Calculated properties

Calculations on sillimanite (Al2SiO5) with HSE06 yield a lattice constant a of 7.692 Å, a lattice constant b of 5.762 Å and a lattice constant c of 7.499 Å. In experiments on it, a = 7.488, b = 7.681 Å (sillimanite, single crystal, 298 K, Pbnm setting, single-crystal X-ray diffraction, on the paper's own axes). With rev-vdW-DF2, we obtain for Sc10Sn3Sb3 (scandium tin antimonide) (space group P31m, No. 157) a density of states within about 0.4 eV of the Fermi level of 0.850 states/eV per atom. Calculations on a (11-20) slab of intermetallic RuNi (space group P3m1, No. 156) (5.3 Å film) with r2SCAN yield a surface energy of 2.80 J/m2. With HSE06, we obtain for a (010)-oriented film of intermetallic Sc6Au5Ag (about 7 Å thick ({110} on the underlying cubic axes), with Pd for the outermost Au) (remark: doubtful) a density of states within about 0.2 eV of the Fermi level of 0.431 states/eV per atom.